We ran PET-OMat-S (machine-learned potential) on BaSrCoGe in Pm (2 + 2 superlattice) and found that its volume per atom is 33.7 Å3/atom.

We ran optPBE-vdW on SnTeSe in P3m1, trigonal (superlattice with a 3 + 3 repeat) and found that its volume per atom is 30.7 Å3/atom.

We ran PBEsol on YScC3N6 in P21/m (2 + 2 superlattice) and found that its volume per atom is 11.6 Å3/atom.

When zinc-blende cadmium(II) selenide is calculated with PET-MAD-S 1.6 (machine-learned potential), the volume per atom is 28.9 Å3/atom. Experimentally, CdSe (P63mc) has a volume of 28.05 Å³/atom (diffraction).

We ran vdW-DF3-opt1 on NbGeO4 in Cmmm, orthorhombic (superlattice with a 1 + 1 repeat) and found that its volume per atom is 10.7 Å3/atom.

We ran r2SCAN on ordered YSi1.5Ge1.5 in C2/m, monoclinic (superlattice with a 2 + 2 repeat) and found that its volume per atom is 19.9 Å3/atom.

When Ba2Mg4Au2ZnCd in P4mm, tetragonal (superlattice with a 1 + 1 repeat) is calculated with SevenNet-0 (machine-learned potential) (remark: doubtful: it relaxed to a cell whose proportions differ from the given one's by over 8%), the volume per atom is 27.4 Å3/atom.

We ran r2SCAN on half-Heusler TmPtSb and found that its volume per atom is 23.5 Å3/atom.

We ran r2SCAN on Pd2NiPtSi2 in P-4m2, tetragonal (superlattice with a 1 + 1 repeat) and found that its volume per atom is 13.8 Å3/atom.

When A15 trimolybdenum silicide in Pm-3n, cubic is calculated with mBEEF, the volume per atom is 14.3 Å3/atom. In the lab, it shows a volume of 14.61 Å³/atom (diffraction).

We ran r2SCAN on Mg2HgAs2 in P3m1 and found that its volume per atom is 21.7 Å3/atom.

We ran r²SCAN+D3(BJ)-ATM on MgY3C in Pm-3m and found that its volume per atom is 24.6 Å3/atom.